Computed values

Task: estimate the r2SCAN result for rock-salt LaSb.
Answer: density of states within about 0.2 eV of the Fermi level 0.075 states/eV per atom

Task: estimate the PET-OMat-S (machine-learned potential) result for vacancy-ordered double perovskite SnK2Cl6 (Fm-3m).
Answer: bulk modulus 11 GPa
Experiment gives it a bulk modulus of 14.3 GPa.

Task: estimate the HSE12 result for trigonal Fe2Si (P-3m1) (-1.6% [0001] uniaxial strain).
Answer: magnetic moment 1.53 μB per atom

Task: estimate the PBEsol result for rhombohedral In6IrO12 (R-3).
Answer: volume 12.3 Å³ per atom

Q: What does PBEsol give for tetragonal Pt2ZrSi2 (I4/mmm) (with the lattice vectors of ZrNi2Si2)?
A: The theoretical band gap is 0.00 eV.

Task: estimate the WC result for CrCu5As (P4/mmm) (remark: not the ground state).
Answer: magnetic moment 0.55 μB per atom

Task: estimate the PBEsol result for hexagonal La2O3 (P-3m1) (+2% uniaxial strain along [11-20], other dimensions held) (remark: without LO-TO splitting).
Answer: highest zone-center phonon 432 cm⁻¹
In the lab, unstrained La2O3 (P-3m1) shows a highest zone-centre phonon of 408 cm⁻¹ (single crystal, Raman spectroscopy).

Task: estimate the PBEsol result for tetragonal SiO2 (I41/amd).
Answer: density 3.844 g/cm³, mean distance to the nearest neighbour 1.766 Å, lattice constant a 3.501 Å, lattice constant c 8.471 Å and shortest distance from Si to another atom 1.766 Å
Experiment gives SiO2 (amorphous, silica glass) a density of 2.21 g/cm³.